With r2SCAN, we obtain for hexagonal ZrTa2B6 (P6/mmm, no. 191) a mean atomic volume of 9.4 Å3/atom.

With r2SCAN, we obtain for Ba2Pt2Cu (Cmce) a mean atomic volume of 24.9 Å3/atom.

Calculations on rock-salt LaN (Fm-3m) with PBE yield a mean atomic volume of 18.7 Å3/atom. Experimentally, LaN (Fm-3m) has a volume of 18.30 Å³/atom (diffraction).

With r2SCAN, we obtain for hexagonal CsLaAu4 (P6/mmm, no. 191) a mean atomic volume of 29.5 Å3/atom.

With r2SCAN, we obtain for rhombohedral LiLa2RuAs (R3m, no. 160) a mean atomic volume of 24.0 Å3/atom.

With r2SCAN, we obtain for cubic PrFe4P12 (Im-3, no. 204) a mean atomic volume of 13.9 Å3/atom. When it is measured, the volume is 14.03 Å³/atom (diffraction).

Calculations on ThCr2Si2-type LuIr2Si2 (I4/mmm, no. 139) with r2SCAN yield a mean atomic volume of 16.0 Å3/atom.

With r²SCAN+rVV10, we obtain for α-LiAlO2 (R-3m) a mean atomic volume of 7.9 Å3/atom. In experiments on LiAlO2 (P41212), the volume is 10.52 Å³/atom (diffraction).

With r2SCAN, we obtain for tetragonal LaRuSn (P4/nmm, no. 129) a mean atomic volume of 25.3 Å3/atom.

Calculations on tetragonal Gd3O4F (I-4m2, no. 119) with r2SCAN yield a mean atomic volume of 16.1 Å3/atom.

With PBEsol, we obtain for TaRuAs (Pnma) a mean atomic volume of 15.0 Å3/atom.

Calculations on orthorhombic Ca2La3Al2Si8 (Immm, no. 71) with PBE yield a mean atomic volume of 22.7 Å3/atom.